Simulation summary

PbVCSn (P3m1) was studied in PET-OMat-S (machine-learned potential), where its heat of formation equals 0.7 eV per atom.
In experiments on SnO2 (P42/mnm), the volume is 11.92 Å³/atom (diffraction). tetragonal rutile tin dioxide was studied in PBE+D3, where its atomic volume equals 13 Å³ per atom.
Ga4P2AsSb (R3m) was studied in DFT (PBEsol) (remark: without LO-TO splitting), where its maximum zone-center phonon frequency (no LO-TO splitting) equals 355 cm^-1.
Within DFT (PBE), the hafnium titanium tantalum silicide HfTiTa2Si8 (Pm) (ε_biax = -3.6% in the (001) plane) is found to have an atomic volume of 15 Å³ per atom.
Within LAK, the cadmium rhodium germanide CdRhGe3 (I4mm) is found to have a computed energy band gap of 0.0 eV.
Within r2SCAN meta-GGA, cubic perovskite rubidium lead iodide (constrained to the CsPbI3 lattice) is found to have a computed minimum direct band gap of 1.733 eV.
ordered Hf0.75Zr0.25O2 (Amm2) was studied in GW (G0W0@PBE), where its computed energy band gap equals 6.1 eV.
Within r2SCAN meta-GGA, the Mg-Pd-Zn compound Mg2PdZn (P4/mmm) (-2% axial strain in the [110] direction) is found to have a computed energy band gap of 0.0 eV.
Within r2SCAN meta-GGA, MgCu5S3Se3 (P3m1) is found to have a computed energy band gap of 0.0 eV.
In experiments on CdO (Fm-3m), the volume is 12.94 Å³/atom (diffraction). wurtzite cadmium oxide was studied in rev-vdW-DF2, where its atomic volume equals 17 Å³ per atom.
Within r2SCAN meta-GGA, the strontium hafnium niobium oxide Sr2HfNbO6 (P4/mmm) is found to have a density of states N(E) averaged over approximately EF ± 0.2 eV of 0.236 states/eV per atom.
Au4Al5Ga3 (P-42m) (P-42m order with 42% unlike pairs) was studied in DFT (PBE), where its density of states N(E) averaged over approximately EF ± 0.4 eV equals 0.335 states/eV per atom and its energy difference ΔE with respect to the P-43m ordered configuration equals -3.747 meV/atom.
Within DFT-LDA, the tin hafnium oxide SnHf3O8 (P3m1) (under biaxial strain of +1.5% in the (0001) plane, other dimensions fixed) is found to have an electron band mass of 1.22 m_0.
rutile molybdenum dioxide (P42/mnm) (at 5 GPa, starting from the P-421m structure) was studied in r2SCAN meta-GGA (remark: doubtful: it includes the strain energy of another functional's geometry), where its ΔH relative to the rutile-type structure equals -0.020 meV/atom.
Ba2YNbO6 (BYNO) (Fm-3m) (ε_biax = -0.75% in the (001) plane) was studied in DFT (PBE) (remark: doubtful), where its electron band mass equals 0.67 m_0.
the potassium lanthanum gold oxide KLaAu4O8 (I-4) was studied in DFT (PBEsol), where its computed minimum direct band gap equals 1.669 eV.